First-principles data

hexagonal Zr$_{2}$BeSiTe in P$\bar{6}$m2 | r²SCAN | formation energy from the elements -0.93 eV atom⁻¹
Rb12Th6Se19 in P1 | r2SCAN+rVV10 | formation energy from the elements -1.76 eV atom⁻¹
Hf3CN in C2/m | r²SCAN | formation energy from the elements -1.31 eV atom⁻¹
rhombohedral Rb$_{2}$WO$_{3}$(TeO$_{3}$) in R3m | r²SCAN | formation energy from the elements -1.91 eV atom⁻¹
brownmillerite-type Ca$_{2}$Co$_{2}$O$_{5}$ in Pnma | r2SCAN+U+rVV10 | formation energy from the elements -2.12 eV atom⁻¹
orthorhombic Sb$_{2}$TeSe$_{2}$ in Pnma | r2SCAN+D4 | formation energy from the elements -0.22 eV atom⁻¹
2H-MoTe2 in P63/mmc | r2SCAN+rVV10 | formation energy from the elements -0.31 eV atom⁻¹ [experiment: MoTe2 (P21/m): formation enthalpy = -84 kJ/mol (powder, 298.15 K, quoted from O'Hare and Hope)]
orthorhombic CaNd$_{3}$Te$_{4}$ in Cmmm | r²SCAN | formation energy from the elements -1.72 eV atom⁻¹
hexagonal molybdenum monoarsenide in P$\bar{6}$m2 | r²SCAN | formation energy from the elements -0.28 eV atom⁻¹
CuHgZnAlSe4 in I-4 | HSE | formation energy from the elements -0.70 eV atom⁻¹
orthorhombic W$_{2}$RuB$_{12}$ in Immm | SCAN | formation energy from the elements -0.05 eV atom⁻¹
CaScAlSi2 in Pnma | r²SCAN | formation energy from the elements -0.56 eV atom⁻¹